LaBiO3 (R-3) was studied in GW (G0W0@r2SCAN), where its calculated largest energy gap near the Fermi level equals 4.057 eV and its calculated energy separation between the highest filled and lowest empty states equals 4.057 eV.

BaZrSiO5 (C2/c) was studied in r2SCAN+D3(BJ), where its calculated largest energy gap near the Fermi level equals 4.582 eV and its calculated energy separation between the highest filled and lowest empty states equals 4.582 eV.

Within HISS, a Ge substitutional on N (Ge_N) (4-fold site) in LaTaN2O (P21/m) (1 of 12 replaced) is found to have a calculated largest energy gap near the Fermi level of 1.364 eV, a calculated energy separation between the highest filled and lowest empty states of 1.364 eV, a total spin moment ms of the cell of 1 μ_B and a maximum local spin moment of 0.301 μ_B. Experiment gives undoped LaTaN2O (monoclinic perovskite, C2/m) a band gap of 1.95 eV (powder, UV-vis diffuse reflectance).

Within DFT (LDA), Rb2AsP2 (Fmmm) is found to have a calculated largest energy gap near the Fermi level of 0.498 eV and a calculated energy separation between the highest filled and lowest empty states of 0.498 eV.

Ag13Al2Ga11O26 (P-1) (close pair) was studied in DFT-HSE06, where its calculated largest energy gap near the Fermi level equals 2.161 eV, its calculated energy separation between the highest filled and lowest empty states equals 2.161 eV and its pair interaction energy (negative = attractive) equals -0.015 eV.

Within DFT-HSE06, Zn substituting for Ca in Li2CaMgCl6 (R3) (1 in 4) is found to have a calculated largest energy gap near the Fermi level of 5.901 eV and a calculated energy separation between the highest filled and lowest empty states of 5.901 eV.

SrPbTeO6 (P312) was studied in GW (G0W0@PBEsol), where its calculated largest energy gap near the Fermi level equals 3.465 eV and its calculated energy separation between the highest filled and lowest empty states equals 3.465 eV.

A Br substitutional on Cl (Br_Cl) in RhTe6Cl3 (R-3c) (1 of 12 replaced) was studied in HSE06+D3(BJ), where its calculated largest energy gap near the Fermi level equals 1.651 eV and its calculated energy separation between the highest filled and lowest empty states equals 1.651 eV.

Within rVV10, TiSn3S6Se2 (P3m1) is found to have a calculated largest energy gap near the Fermi level of 0.273 eV and a calculated energy separation between the highest filled and lowest empty states of 0.273 eV.

A Si substitutional on Cd (Si_Cd) in chalcopyrite CdGeP2 (1 of 10 replaced) was studied in r2SCAN+D3(BJ), where its calculated largest energy gap near the Fermi level equals 0.920 eV and its calculated energy separation between the highest filled and lowest empty states equals 0.000 eV. Experimentally, undoped CdGeP2 (chalcopyrite, I-42d) has a band gap of 1.72 eV (298 K, direct).

Ca2PdH4 (I4/mmm) was studied in DFT-HSE06, where its calculated largest energy gap near the Fermi level equals 0.624 eV and its calculated energy separation between the highest filled and lowest empty states equals 0.624 eV.

Within DD-RSH-CAM, a Zr substitutional on Sn (Zr_Sn) in LN-type ZnSnO3 (1 of 8 replaced) is found to have a calculated largest energy gap near the Fermi level of 4.861 eV and a calculated energy separation between the highest filled and lowest empty states of 4.861 eV. Experimentally, undoped ZnSnO3 (R3c) has a band gap of 3.4 eV.

A neutral S vacancy in Mg2STe (R3m) (64-atom cell) was studied in vdW-DF-cx, where its calculated largest energy gap near the Fermi level equals 1.578 eV and its calculated energy separation between the highest filled and lowest empty states equals 1.578 eV.

An Ag substitutional on Cu (Ag_Cu) in wurtzite-stannite MgCu2SiS4 (1 of 8 replaced) was studied in mBEEF, where its calculated largest energy gap near the Fermi level equals 2.385 eV and its calculated energy separation between the highest filled and lowest empty states equals 2.385 eV. In experiments on undoped MgCu2SiS4 (orthorhombic, Pmn21), the band gap is 3.2 eV.

AgZn2GaO4 (I-42m) was studied in LMBJ, where its calculated largest energy gap near the Fermi level equals 1.792 eV and its calculated energy separation between the highest filled and lowest empty states equals 1.792 eV.

Neutral antisite Mo on the La sublattice (Mo_La) in La2MoO6 (P21/c) (periodic cell with 36 atoms) was studied in DFT-HSE06, where its calculated largest energy gap near the Fermi level equals 1.763 eV, its calculated energy separation between the highest filled and lowest empty states equals 1.671 eV and its total spin moment ms of the cell equals 3 μ_B. In experiments on undoped La2MoO6 (I-42m), the band gap is 3.65 eV (powder, absorption edge from reflection spectrum).